| Formula | Symmetry | Case | Functional | Remark | Highest-frequency Γ mode without LO–TO splitting [cm⁻¹] | experimental value |
|---|---|---|---|---|---|---|
| Ba₂Sn₃O₈ | C2/m | biaxially strained by -1.5% in the (001) plane | HISS | without LO-TO splitting | 666 | - |
| In2GeF4 | I4/mmm | - | LDA | without LO-TO splitting | 365 | - |
| MgCd₃O₄ | P4̄3m | - | GAM | without LO-TO splitting | 468 | - |
| stannous oxalate (SnC₂O₄) | C2/c | - | LDA | without LO-TO splitting | 1653 | - |
| Ba₆SrCa₂Zn₃ | Cmm2 | biaxially strained by +1.5% in the (001) plane | PBEsol | without LO-TO splitting | 142 | - |
| Sr₂Bi₂O₇ | Imma | -2.4% [001] uniaxial strain, lateral dimensions fixed | PBEsol | without LO-TO splitting | 669 | - |
| Ba₂Ag₃P | Pmm2 | - | PET-OMat-S (machine-learned potential) | without LO-TO splitting | 221 | - |
| YZnNiSn₂ | I4̄m2 | - | SevenNet-0 (machine-learned potential) | without LO-TO splitting | 197 | - |
| Ni3PdAg | C2/c | - | r2SCAN | without LO-TO splitting | 263 | - |
| YRuPO | P4/nmm | - | SevenNet-l3i5 (machine-learned potential) | without LO-TO splitting | 471 | - |
| YIrPO | P4/nmm | - | PBEsol | without LO-TO splitting | 502 | - |
| hexagonal GaTe | P63/mmc | - | r²SCAN+D3(BJ) | without LO-TO splitting | 288 | GaTe (P63/mmc): highest zone-centre phonon = 287 cm⁻¹ (by Raman spectroscopy, on a film) |